DFT results

compound  symmetry  theory  volume [Å³/atom]  experimental value
RbKAl2F8  Cmmm  DFT (PBEsol)  13  -
ordered Al0.5In0.5N  P-4m2, no. 115  revPBE  13  -
titanium aluminide  Amm2, no. 38  MACE-MPA-0 (machine-learned potential)  16  -
fluorite-type MgF2  Fm-3m  DFT-LDA  10  MgF2 (P42/mnm): volume 10.87 Å³/atom (diffraction)